Computed values

compound & symmetry & system & functional & result & measured \\
\hline
MgZnSe$_{2}$ & R$\bar{3}$m, #166 & - & r2SCAN & calculated band gap 0.85 eV & - \\
RbPbI$_{2}$Br & Pmmm, #47 & at 8 GPa & GW (G0W0 from PBEsol) & calculated band gap 0.94 eV & - \\
t-tellurium & - & - & LDA & volume 31.7 Å³ per atom & volume 33.99 Å³/atom (diffraction) \\
GaAl2N3 & P3m1 & - & PBEsol & static dielectric constant 9.0 & - \\